Compound & Space group & Case & Method & Remark & Result & experiment \\
\hline
PtHg & P4/mmm & - & rev-vdW-DF2 & - & length of lattice vector a 3.002 angstrom; c lattice constant 3.931 angstrom & a = 2.971, c = 3.825 Å (diffraction) \\
KOs₂O₆ & Fd3̄m, #227 & - & SCAN & - & volume 14.1 Å3/atom & volume = 14.25 Å³/atom (diffraction) \\
ZrAu₂ & I4/mmm, #139 & - & r2SCAN & - & energy of cohesion 4.82 eV/atom & - \\
karrooite (magnesium dititanate) & - & - & BLYP & - & bulk modulus 153 GPa & bulk modulus = 165 GPa (karrooite (pseudobrookite type), ordered cations, K' fixed at 4, high-pressure X-ray diffraction) \\
layered perovskite Sr2RuO4 & I4/mmm & - & r2SCAN & - & net magnetic moment μ 0.29 μB/atom & - \\
Zn2MoO4(SeO3) & P21 & - & B3LYP & it relaxed far from the starting structure & formation energy -1.64 eV/atom & - \\
aluminium hydride & R3̄c, #167 & - & vdW-DF2 & - & formation energy -0.19 eV/atom & formation enthalpy = -11.4 kJ/mol (powder, calorimetry) \\
laurite (ruthenium disulphide) & - & on the r2SCAN structure & r2SCAN with independent particles and HSE06's gap, where absorption reaches 1 per μm & by direct transitions alone, 1.10 eV above the indirect gap & calculated Eg^opt 2.83 eV & band gap = 1.4 eV (laurite, approximate value) \\